Computed values

[LDA] In₂Al₂GaP₄As (#44): computed E_gap = 1.3 eV
[r²SCAN] LiGeP (#160): computed E_gap = 0.6 eV
[r²SCAN] dilead trioxide (Pb₂O₃) (#14), pressurized to 16 GPa: computed E_gap = 1.3 eV
[HSE] HfNbSi₂O₇ (#5), cell parameters taken from HfVSi₂O₇: computed E_gap = 0.0 eV
[SCAN0] Cd₂Zn₄S₅Se (#160): computed E_gap = 3.3 eV
[M11] MgCd₂WN₄ (#121): computed E_gap = 7.6 eV
[SCAN0] MgLa₂SiO₆ (#148): computed E_gap = 6.5 eV
[HSE12] V₈Au (#139), +1% equibiaxial strain in (001): computed E_gap = 0.0 eV
[HSE] Y₂HfTi₃Ir₄ (#21), uniaxially strained by -0.8% along [100]: computed E_gap = 0.0 eV
[HSE03] ZrTiNi (#129), cell parameters taken from ZrTiPd: computed E_gap = 0.0 eV
[HSE] In₂Ga₂N₃As (#25), +1.2% equibiaxial strain in (010): computed E_gap = 0.0 eV
[r2SCAN+SOC] calcium pyrotantalate (Ca₂Ta₂O₇) (#227), uniaxially strained by -3% along [111]: computed E_gap = 2.7 eV
[HSE] NbTi2CN2 (Amm2): computed E_gap = 0.0 eV
[AM05] NiAs-type scandium monotelluride, uniaxially strained by +2% along [11̄00]: computed E_gap = 0.0 eV
[LDA] lanthanum orthoniobate (LaNbO₄) (#36): computed E_gap = 2.9 eV; vs expt.: LaNbO4 (monoclinic fergusonite, C2/c): band gap = 4.35 eV (powder, UV-vis diffuse reflectance)
[PBE0-1/3] strontium dioxide (SrO₂) (#63): computed E_gap = 6.1 eV
[optPBE-vdW] CaLaPtCu (#156): computed E_gap = 0.0 eV
[HSE] Cu₂GeS₂Se (#44), +0.5% equibiaxial strain in (001) (remark: doubtful): computed E_gap = 0.7 eV
[PBEsol0] beta-moly disilicide, [11̄00], [0001] shear strain component = +1.8%: computed E_gap = 1.2 eV
[sX-LDA] SbTaO₄ (#30): computed E_gap = 3.6 eV; vs expt.: SbTaO4 (phase not stated): band gap = 3.7 eV (powder)
[r2SCAN-L] zirconium(IV) silicate (ZrSiO₄) (#141), -1% equibiaxial strain in (110): computed E_gap = 4.8 eV; vs expt.: unstrained ZrSiO4 (I41/amd): band gap = 7.1 eV (estimate from synchrotron-excited luminescence spectra)
[r2SCAN+rVV10] Ge3S4Se2 (C2/m): computed E_gap = 0.3 eV
[HSE] CsKPb₂O₃ (#5): computed E_gap = 2.6 eV
[HSE] ordered Mg₀.₂₅Zn₁.₇₅Ge (#215): computed E_gap = 0.0 eV
[HSE] Sr₄La₂AlInO₂ (#139), cell parameters taken from Ca₄La₂AlInO₂: computed E_gap = 0.0 eV
[GGA-PBEsol] strontium tungsten oxide (SrWO₄) (#13): computed E_gap = 3.3 eV
[LC-ωPBE] AlB₂P₂As (#44), +1% biaxial strain parallel to (100), zero out-of-plane strain: computed E_gap = 5.6 eV
[rVV10] ZrMoS₄ (#6), +1.5% equibiaxial strain in (001): computed E_gap = 0.0 eV
[HSE06+D3(BJ)] ScBi₂SbSe₂Te₄ (#6): computed E_gap = 0.9 eV
[PBEsol+D3(BJ)] tetragonal germanium oxide, uniaxially strained by +0.8% along [001]: computed E_gap = 1.5 eV; vs expt.: unstrained GeO2 (rutile, P42/mnm): optical gap = 5.35 eV (direct-allowed transition)
[HSEsol+SOC] Zr3RhSi3Ge2 (P-62m): computed E_gap = 0.0 eV
[DD-r2SCANH+SOC] AsF₄ (#1): computed E_gap = 8.9 eV